Calculations on a (112̄3)-oriented surface of ZnRh₃Sr₂ [R3̄m] with r2SCAN yield a surface energy σ of 1.09 J/m².
Calculations on a (010)-oriented surface of IrNiSb₆ [C2/m] (spin polarization neglected) with r2SCAN+rVV10 yield a surface energy σ of 0.85 J/m².
Calculations on a (101̄4)-oriented surface of Zr₂CN [R3̄m] with the study of adsorption in HSE06+D4 (starting from r2SCAN's structures) yield an adsorption energy ΔE_O calculated with HSE06+D4 of -0.07 eV.
Calculations on RhBiS [P2₁3] with r2SCAN+rVV10 yield an atomic volume of 19.4 Å3/atom.
With r2SCAN+rVV10, we obtain for Sn₈ZrPb₇Te₁₆ [C2/m] a D_calc of 7.23 g/cc, a formation energy with respect to competing phases of 63 meV per atom, a cohesive energy Ec of 3.36 eV per atom and a DOS at EF of 0.33 per eV per atom.
Calculations on Cu₃K₃As₂ [R3̄m] with r2SCAN+rVV10 yield a heat of formation of -0.38 eV per atom.
Calculations on MgBiO₃ [R3] with r2SCAN yield an atomic volume of 12.6 Å3/atom.
With r2SCAN+U, scaled to measurement, we obtain for MgSO3 [R-3] a photoluminescence (PL) emission energy of divalent manganese from r2SCAN with a Hubbard U correction of 1.88 eV.
Calculations on CdMg₅O₆ [C2/m] with r2SCAN yield an elastic shear modulus of 108 GPa and a Young's modulus E of 265 GPa.
With r2SCAN+D4, we obtain for a (0001)-oriented surface of Zr₂PSe₂ [R3̄m] a surface energy σ of 0.13 J/m².
Calculations on VZrO₄ [P2/c] (start: r²SCAN) with DFT (r2SCAN) yield a band gap of the r2SCAN starting point for G0W0 of 0.83 eV.
With r2SCAN, we obtain for a (112̄3)-oriented surface of Ag₃PmTe₃ [R3̄] a surface energy σ of 0.24 J/m².
With HSE06, we obtain for chalcopyrite zinc germanium phosphide [I4̄2d] (elements: metals) an energy cost of the most favourable interchange of two atoms of different species of 1.13 eV.
Calculations on ZrSnO4 [Cmmm] with r2SCAN yield an electronic contribution to the dielectric constant from r2SCAN of 4.31.
Calculations on the Tl_Zn defect in Be₃ZnSe₄ [P4̄3m] with the study of a defect (r2SCAN, against HSE06's band edges) yield a formation energy of the defect with the Fermi level at mid-gap, under growth conditions that favour it of 1.66 eV.
With r2SCAN+rVV10, we obtain for SnGaSr [P6₃/mmc] a heat of formation of -0.66 eV per atom.
Calculations on Sr₂PbO₄ (strontium orthoplumbate) [Pbam] with r2SCAN yield an atomic volume of 15.7 Å3/atom. As measured, it has a volume of 15.47 Å³/atom (diffraction).
With r2SCAN, we obtain for AgZn2GaO4 [I-42m] a net spin moment of 0.00 Bohr magnetons per atom.
With r2SCAN, we obtain for HfNbSb [I4/mmm] a heat of formation of -0.49 eV per atom.
Calculations on a (001)-oriented surface of NbTi₅ [Cm] with r2SCAN (remark: on the Ti side of (001), next to Ti) yield a r²SCAN barrier height Eb for dissociative chemisorption of gaseous CH₄ of 0.402 eV, a r²SCAN co-adsorption energy of adjacent CH₄ fragments of -1.62 eV and a transition-state energy ETS for dissociative adsorption of CH₄ (r²SCAN) of 0.40 eV.
With r2SCAN, we obtain for BeW₂ [I4/mcm] an atomic volume of 13.0 Å3/atom.
Calculations on Sn₂Ca₃O₇ [Cmc2₁] with r2SCAN, with faces that a learned potential relaxed and DFT didn't yield a formation energy of a 5 nm nanoparticle from MLIP-relaxed slabs (no DFT relaxation) of -2.462 eV per atom.
Calculations on Zn₉Cu₂Y [I4₁/amd] with PBEsol yield a heat of formation of -0.25 eV per atom.
With G0W0 from r2SCAN (with r2SCAN's spin-orbit coupling added), we obtain for BaZn2O3 [Immm] a calculated lowest direct G₀W₀ quasiparticle gap including SOC of 4.14 eV and a calculated Eg,dir − Eg (G0W0+SOC) of 0.57 eV.
Calculations on InNi₆Sc₁₂ [Im3̄] with r2SCAN yield a bulk modulus B0 of 81 GPa.
With r2SCAN, of the electrons alone, at long wavelengths, we obtain for Bi2Al4O9 [Pbam] a double refraction of 0.082 and a RI of 1.988.
With HSE06, we obtain for CdAs₂ (cadmium diarsenide) [I4₁22] a calculated band-gap energy of 0.93 eV. When it is measured, the band gap is 1.0 eV (tetragonal).
With HISS, we obtain for high quartz (silica) a calculated Eg (HISS) of 8.55 eV and a calculated smallest vertical gap relative to the band gap Eg, both from HISS of 0.20 eV. Measurements on SiO2 (P3221) find an optical gap of 8.5 eV (the onset of absorption, not the exciton's peak, at 80 K, by optical absorption, on a single crystal).
Calculations on a (011)-oriented surface of InVO₄ (indium vanadate) [Cmcm] with HSE06, as a correction to r2SCAN+rVV10 yield a HSE06 ionization potential of 9.10 eV and an electron affinity χ calculated with HSE06 of 4.40 eV.
Calculations on a (111)-oriented surface of CdCu₂SiTeS₃ [Cm] with band alignment (HSE06, as a correction to r2SCAN+rVV10) (remark: a learned potential puts a cut that couldn't be used 0.12 J/m² lower) yield a HSE06 driving force for photocatalytic H₂ evolution at pH 7 of 0.06 eV, a VBM offset below the O₂/H₂O redox level at pH 7 (HSE06) of 0.45 eV and a limiting overpotential available for splitting neutral water on the most stable crystal face at the HSE06 level of 0.06 eV.
Calculations on Cu8Ga7TcO16 [P1] with r2SCAN yield an atomic volume of 11.7 Å3/atom.
Calculations on Zr2Ni3Ga5 [Cmc21] with r2SCAN yield a bulk modulus B0 of 140 GPa.